Formula  Symmetry  System  Functional  Remark  Result  lab value
MnAlSn  I4mm  -  DFT-LDA  -  mean atomic volume 14.6 Å³/atom  -
BaAu2P4  Fddd  biaxial ε∥ = -1%, (010) plane  GW (G₀W₀@PBE)  -  computed minimum vertical band gap 1.143 eV  -
Cu4Zn2Sn2Se7S  P1  at 1.5 gigapascals  HSEsol  -  computed bandgap 0.72 eV  -
CsMnAs  P4/nmm  -  rVV10  not the ground state; without LO-TO splitting  highest Γ-point phonon frequency 266 cm⁻¹  -
rhombohedral Bi2Te3  R-3m  ε_[1-100] = -2.4%, uniaxial  HSE06+D3  -  computed bandgap 0.88 eV  unstrained Bi2Te3 (R-3m): band gap = 0.15 eV (0 K)
Al5NP4  Imm2  -  PET-MAD-S 1.6 (machine-learned potential)  -  modulus of rigidity (Hill average) 58.50 GPa; Hill-averaged Young's modulus 145.5 GPa; Poisson's ratio from the Hill-averaged bulk and shear moduli 0.244; empirically predicted hardness HV 8.833 GPa; polycrystalline longitudinal elastic wave velocity vl 8.304 km/s; speed of sound (shear waves, polycrystal) 4.833 km/s  -
rhombohedral Sb  R-3m  [1-100], [0001] shear strain component = +1.12%  DFT (PBEsol)  -  frequency of the lowest Γ-point optical mode (negative values denote imaginary frequencies) 92.06 cm⁻¹  -
Mg4RhAg  P4/mmm  -  LAK  -  N(E) within ~0.2 eV of EF 0.270 states/eV per atom  -
WMo3S8  P-6m2  [1-100], [0001] shear strain component = +1.12%  GFN1-xTB (tight binding)  doubtful: it relaxed to a cell whose proportions differ from the given one's by over 8%  computed bandgap 0.68 eV  -
AlSb  -  ε_[110] = -1%, uniaxial  DFT (PBEsol)  -  computed minimum vertical band gap 1.433 eV  unstrained AlSb (zincblende, F-43m): smallest direct gap = 2.39 eV (0 K)
RuAl  P2_13  at the lattice parameters of PtAl  HSE06 hybrid DFT  -  computed bandgap 0.00 eV  unstrained RuAl (Pm-3m): band gap = 0 eV (metallic, no gap)
HfZr3Zn2N2  Cm  -  PET-OMat-S (machine-learned potential)  -  modulus of rigidity (Hill average) 73.87 GPa; Hill-averaged Young's modulus 184.4 GPa; maximum zone-centre phonon frequency ω_max of the modelled cell 514.6 cm⁻¹; mixing energy relative to Hf2ZnN and Zr2ZnN in the R-3m structure -0.673 meV atom⁻¹; Poisson's ratio from the Hill-averaged bulk and shear moduli 0.248; polycrystalline longitudinal elastic wave velocity vl 5.291 km/s  -